Computed values

* Au2Ga2SSe3 (P3m1): PBE+D3(BJ) ΔE_f -0.14 eV per atom
* ScVCl6 (P-31m): r²SCAN (remark: doubtful: it includes the strain energy of another functional's geometry) ΔE_f -1.96 eV per atom
* Pd2SbHg (Fm-3m): PBEsol incompressibility 130 GPa
* Ge3Si11 (R3m), -1% uniaxial strain along [0001]: GFN1-xTB (tight binding) hole effective mass (harmonic mean over directions) 0.284 m_0, total energy per atom referenced to zero strain 0.939 meV atom⁻¹, uniaxial stress (tension positive) -1.341 GPa
* Y2AlBN4 (Cm), at 2.5 GPa: r²SCAN maximum first-shell bond length around yttrium 2.811 angstrom, ΔV/V -2.523 %
* Fe3Co2O5 (R-3m): PET-OMat-S (machine-learned potential) (remark: doubtful: it relaxed to a cell whose proportions differ from the given one's by over 8%) softest optical mode frequency at q = 0 (negative if unstable) -111.9 cm-1
* Cr (Im-3m): rev-vdW-DF2 (remark: doubtful) cell volume per atom 11.2 A^3/atom [expt.: volume = 11.99 Å³/atom (diffraction)]
* ZrTaSiGe (Pmm2), at 4 GPa: MS2 cell volume per atom 16.7 A^3/atom
* TaNb2Ru9 (Cmmm), +0.8% biaxial strain in the (100) plane: PBEsol cell volume per atom 14.4 A^3/atom
* Cu2CdSnO4 (P-3m1): PBEsol cell volume per atom 14.4 A^3/atom
* anatase HfO2 (I4_1/amd): PBEsol computed min. direct gap 4.739 eV [expt.: HfO2 (phase not stated): smallest direct gap = 5.9 eV]
* Pb2HfZrO6 (Fm-3m): SevenNet-0 (machine-learned potential) softest optical mode frequency at q = 0 (negative if unstable) -175.2 cm-1
* Na2Co5Ge4O14 (P-1): PBE+U ΔE_f -1.78 eV per atom
* BiSbSTe2 (R3m): LDA hole effective mass (harmonic mean over directions) 0.188 m_0
* sellaite (MgF2), -2% biaxial strain in the (001) plane: HSE06@PBE computed band gap E_g 9.23 eV [expt.: unstrained MgF2 (P42/mnm): band gap = 12.0 eV]
* 2H-WSe2 (P63/mmc), -1% uniaxial strain along [1-100]: SevenNet-l3i5+D3(BJ) (machine-learned potential) total energy per atom referenced to zero strain 0.755 meV atom⁻¹, uniaxial stress (tension positive) -1.210 GPa
* InGa2AlP4 (Cm), +3% shear strain between [010] and [001]: GFN1-xTB (tight binding) total energy per atom referenced to zero strain 2.276 meV atom⁻¹, shear stress component 1.066 GPa
* KScO2 (R-3m), +1.5% uniaxial strain along [1-100]: PET-MAD-S 1.6 (machine-learned potential) softest optical mode frequency at q = 0 (negative if unstable) 119.4 cm-1
* ThGeSe (I4/mmm), -2.4% uniaxial strain along [100]: SCAN computed band gap E_g 0.00 eV
* wurtzite CdS, +1.2% biaxial strain in the (11-20) plane: PBEsol cell volume per atom 25.1 A^3/atom [expt.: unstrained CdS (P63mc): volume = 25.12 Å³/atom (diffraction)]
* MoTaS4 (P-6m2): PBE+D3(BJ) DOS near E_F (about ±0.2 eV) 0.387 states/eV per atom
* Li2FeNiO4 (I-4m2): SevenNet-0 (machine-learned potential) cell volume per atom 9.0 A^3/atom
* β-Sn3N4 (P63/m), -1% uniaxial strain along [0001]: CHGNet 0.3.0 (machine-learned potential) total energy per atom referenced to zero strain 0.567 meV atom⁻¹, uniaxial stress (tension positive) -0.939 GPa
* InSn (R-3m): PBEsol ΔE_f 0.00 eV per atom
* Ru4PtCu4Al3 (Cm), +2% biaxial strain in the (001) plane: PBE cell volume per atom 13.8 A^3/atom
* ScCdInO4 (R3m), -2% biaxial strain in the (11-20) plane: PBEsol computed min. direct gap 1.351 eV
* PtCu3Sn4 (P2/m), -1% biaxial strain in the (010) plane: PET-OMat-S (machine-learned potential) total energy per atom referenced to zero strain 1.423 meV atom⁻¹, average in-plane normal stress (+ tensile, − compressive) -1.164 GPa
* YLu2AlN4 (R3m): r²SCAN+SOC electron effective mass m* 0.24 m_0
* ordered CdSe0.5Te0.5 (Pmc2_1): PBE cell volume per atom 33.1 A^3/atom
* CoPt (Pmma): MACE-MPA-0 (machine-learned potential) (remark: without LO-TO splitting) highest-frequency Γ mode without LO–TO splitting 211 cm-1
* HfWTi2O8 (Imm2), -0.8% uniaxial strain along [010]: PBEsol cell volume per atom 11.1 A^3/atom
* Pb2Zn2SeSTe2 (P3m1): revPBE hole effective mass (harmonic mean over directions) 0.496 m_0